Calculated properties

Compound; Symmetry; Method; Calculated energy band gap [eV]; experimental value
Ga6Fe17Sc6Sb; Fm-3m; r²SCAN; 0.00; -
Al2MgS4; I-4; HSE06; 4.44; Al2MgS4 (Pnma): optical gap 4.33 eV (at 13 K, by optical absorption, on a single crystal)
InHgCsSe3; C2/c; HSE06; 1.92; -
V2MgF6; C2/m; HSE06; 3.91; -